According to GGA-PBEsol, Al$_{2}$GaPd$_{2}$ (#164) has a DOS near E$_{F}$ (about ±0.2 eV) of 0.235 states/eV per atom, a directionally averaged bare plasma frequency of 5.861 eV, an intraband plasma frequency ω$_{p}$ (E ∥ ab) of 6.387 eV, a free-carrier plasma energy in the c direction of 4.631 eV, a direction-averaged ρλ of 14.13 10⁻¹⁶ Ω m² and a ρ$_{0λ}$ within the basal plane of 12.03 10⁻¹⁶ Ω m².
When unstrained CrB2 (P6/mmm) is measured, the volume is 7.82 Å³/atom (diffraction). At the r2SCAN meta-GGA level, AlB2-type CrB$_{2}$ (biaxially strained by +2.25% in the (11$\bar{2}$0) plane) shows a volume per atom of 8.1 A^3/atom.